DFT-r2SCAN run on cubic Ca2CdPb (Fm-3m) finished: V/N = 28.6 Å³ per atom
r2SCANh run on tetragonal BaC2 (I4/mmm) finished: V/N = 23.1 Å³ per atom
r2SCAN+U run on tetragonal RbCoCl4 (I41/a) finished: V/N = 31.0 Å³ per atom
DFT-PBE run on tetragonal BaNd2PtO5 (P4/mbm) finished: V/N = 15.5 Å³ per atom; vs experiment: BaNd2PtO5 (P-4b2): volume 15.00 Å³/atom (diffraction)
DFT-r2SCAN run on orthorhombic BaPbCu2S4 (Ama2) finished: V/N = 24.3 Å³ per atom
DFT-r2SCAN run on monoclinic U2O2Cl5 (C2/m) finished: V/N = 27.1 Å³ per atom
DFT-r2SCAN run on hexagonal CaBeSi (P-6m2) finished: V/N = 19.1 Å³ per atom
r2SCAN+rVV10 run on Cs7Sn2Cl11 (Pmm2) finished: V/N = 32.4 Å³ per atom
r2SCAN+U+rVV10 run on NaMn2O3(OH) (P-1) finished: V/N = 10.5 Å³ per atom
DFT-r2SCAN run on CeNbN3 (P21/m) finished: V/N = 15.6 Å³ per atom
DFT-r2SCAN run on orthorhombic LaNiSi2 (Cmcm) finished: V/N = 18.0 Å³ per atom
DFT-r2SCAN run on tetragonal MnPt5As (P4/mmm) finished: V/N = 15.8 Å³ per atom